Computed values

| compound | symmetry | system | experiment | functional | remark | theoretical band gap [eV] |
|---|---|---|---|---|---|---|
| rhombohedral InGa4AlP6 | R3, #146 | biaxially strained by +2% in the (0001) plane | - | RPBE | - | 1.15 |
| trigonal ordered Sn0.2Si0.8C | P3m1, #156 | - | - | PBE0@PBE | - | 2.32 |
| NaCl-type CaSe | - | +1.12% shear, axes [001] and [110] | unstrained CaSe (NaCl type, Fm-3m): band gap 3.85 eV (single crystal, 2 K, indirect, X conduction band to Gamma valence band) | B3PW91 | - | 3.38 |
| trigonal Te | P3121 | -0.75% uniaxial strain along [11-20] | Te (P3121): band gap 0.34 eV (at 10 K, by optical absorption, on a single crystal) | PBE+D3(BJ) | - | 0.00 |
| β-NaS | - | biaxially strained by +3% in the (0001) plane | - | HSE06@PBE | - | 2.42 |
| tetragonal Mn4CoP | P4/mcc, #124 | - | - | PBE | - | 0.00 |
| InP | - | biaxially strained by +0.5% in the (001) plane | unstrained InP (zincblende, F-43m): band gap 1.34 eV (298 K, direct) | GW (G0W0@PBE) | - | 0.96 |
| trigonal ScGe2BiSe5 | P3m1, #156 | - | - | rev-vdW-DF2 | - | 0.00 |
| hexagonal NbRuN2 | P-6, #174 | under an applied pressure of 6 GPa | - | PBEsol | - | 0.00 |
| rhombohedral InBSb2 | R3m, #160 | - | - | PW91 | - | 0.00 |
| trigonal ZnSiN2 | P3m1, #156 | +1% uniaxial deformation along [0001] | - | GW (G0W0@PBE) | - | 1.69 |
| B-Ta2O5 | C2/c, #15 | +4.5% shear, axes [001] and [010] | unstrained Ta2O5 (Amm2): band gap 4.0 eV (powder, diffuse reflectance) | r2SCAN+rVV10 | - | 3.58 |
| monoclinic La2YScO6 | Pm, #6 | - | - | HSE03 | - | 4.59 |
| monoclinic ordered Ga0.75Al0.25P | Cm, #8 | biaxially strained by +3% in the (001) plane | - | WC | - | 1.01 |
| trigonal ordered MoSe0.5Te1.5 | P3m1, #156 | biaxially strained by +1.5% in the (0001) plane | - | GW (G0W0@PBE) | doubtful: the gap is so narrow that the bands may be crossed or inverted | 0.12 |
| monoclinic Ti2MoRu | P2/m, #10 | - | - | r2SCAN | - | 0.00 |
| orthorhombic MgGeO2 | Amm2, #38 | under an applied pressure of 5 GPa | - | HSE06@PBE | - | 1.63 |
| orthorhombic NbWMo2 | Cmm2, #35 | - | - | r2SCAN | - | 0.00 |
| hexagonal WO3 | P6/mmm, #191 | under an applied pressure of 10 GPa | WO3 (hexagonal, P6/mmm): optical gap 3.17 eV (nanostructure, hydrothermal nanosheet film grown with 20% ethanol, UV-Vis Tauc plot) | PBEsol | - | 0.48 |
| hexagonal MnPtGa | - | ferromagnetic (0001) planes stacked antiferromagnetically | - | LDA | - | 0.00 |
| hexagonal TaN | P63mc, #186 | - | TaN (ε, hexagonal, P-62m): band gap 0 eV (a metal, no gap) | PBE+SOC | - | 0.00 |
| tetragonal SnCdO2 | P4mm, #99 | same cell size and shape as SnZnO2 | - | HSE06@PBE | - | 0.99 |
| orthorhombic ordered Ba0.5Sr0.5Hf0.5Zr0.5O3 | Pmmm, #47 | - | - | PBE | - | 3.45 |
| hexagonal RuPt | P-6m2, #187 | - | - | optB88-vdW | - | 0.00 |
| trigonal ordered Hg0.25Zn0.75S | P3m1, #156 | biaxially strained by -1.5% in the (0001) plane | - | HSE06@PBE | - | 1.69 |
| wurtzite CdSe | P63mc | - | band gap 1.74 eV (hexagonal) | SCAN | - | 0.99 |
| monoclinic ordered GeS0.5Se0.25Te0.25 | Pm, #6 | biaxially strained by +2% in the (001) plane | - | GW (G0W0@PBE) | - | 1.16 |
| trigonal SiGe11 | P3m1, #156 | - | - | HSE03 | doubtful: the step to a band edge, which was taken from another method's bands, may not hold here | 0.22 |
| orthorhombic YAgSTe | Pmm2, #25 | - | - | SCAN | - | 0.42 |
| monoclinic NbSn2Se6 | C2/m, #12 | - | - | PBE | - | 0.00 |
| tetragonal Ba3ZrTi2O9 | P4mm, #99 | +2.4% uniaxial deformation along [100] | - | PBEsol | - | 1.73 |
| monoclinic Ge2BiSb3Te8 | Pm, #6 | biaxially strained by -1.6% in the (001) plane | - | PBEsol | - | 0.19 |